First-principles data

tellurium dioxide (Fdd2), (0 1 0)-oriented surface
functional: r2SCAN
surface energy: 0.49 J m⁻²

Y4CN (Imma)
functional: isotropic Eliashberg theory in r2SCAN
isotropic Eliashberg Tc (r2SCAN, SOC-corrected where applicable): 0.0 K

Hf2CaO5 (P21/c)
functional: r2SCAN
magnetic moment: 0.00 μB per atom

ordered Mg0.5Cd0.5Te0.75Se0.25 (C2)
functional: phonons at Γ and the response to a field (r2SCAN+rVV10)
εs (AMSET input): 8.6
effective polar optical phonon energy ħω_po: 25 meV

2H-WTe2 (P63/mmc)
functional: r2SCAN+D4
volumetric mass density: 9.38 g/cm3
measured: WTe2 (Pmn21): density = 9.43 g/cm³

PtMnO4 (P21212)
functional: r2SCAN+U
volumetric mass density: 8.73 g/cm3

Sc3ZnMgSbS8 (R3m)
functional: HSE06
calculated band gap: 1.06 eV

Tm3O4F (C2/c), temperature: 300
functional: Boltzmann equation in r2SCAN
orientationally averaged κ_lat at 300 K from r2SCAN: 6.71 W/mK
300 K lattice thermal conductivity (LTC) in the lowest-κ direction from r2SCAN Boltzmann transport calculations: 6.55 W/mK
κph anisotropy ratio (max/min, 300 K, r2SCAN-BTE): 1.05
mean relative phonon linewidth at 300 K (r2SCAN): 2.1 %
relative coherence contribution to the lattice thermal conductivity at 300 K (BTE, r2SCAN): 11.24 %

Ni3SrSb3 (Pm-3)
functional: r2SCAN
highest Γ-point phonon frequency without LO–TO splitting: 283 cm⁻¹
lowest optic-mode frequency ω_opt,min: 15 cm⁻¹
frequency of Sr vibrating in phase with its periodic images: 54 cm⁻¹

ordered MgTe0.5Se0.5 (P63/mmc), (11-21)-oriented surface
functional: r2SCAN+rVV10
remark: perhaps lowered by a distortion
surface energy: 0.65 J m⁻²

scheelite-type SrMoO4 (I41/a)
functional: r2SCAN
a-axis lattice thermal conductivity at 300 K (r2SCAN, phonon BTE): 3.89 W/mK
lattice thermal conductivity along the b axis at 300 K (BTE, r2SCAN): 3.89 W/mK
lattice contribution to the c-axis thermal conductivity at 300 K from Boltzmann transport theory at the r2SCAN level: 3.32 W/mK
phonon mean free path at 50% cumulative lattice thermal conductivity at 300 K (BTE, r2SCAN): 16.5 nm
isotopically pure average lattice thermal conductivity at 300 K (r2SCAN, BTE): 3.76 W/mK
4-phonon to total scattering rate ratio for heat-carrying modes (phonon BTE, r2SCAN, 300 K): 7.8 %
measured: thermal conductivity = 4.2 W/(m K) (in the basal plane, 300 K), thermal conductivity = 4.2 W/(m K) (tetragonal, single crystal, along c, 300 K)

MoSi12As6 (R-3), spin polarisation off
functional: r2SCAN
E_form: 0.16 eV per atom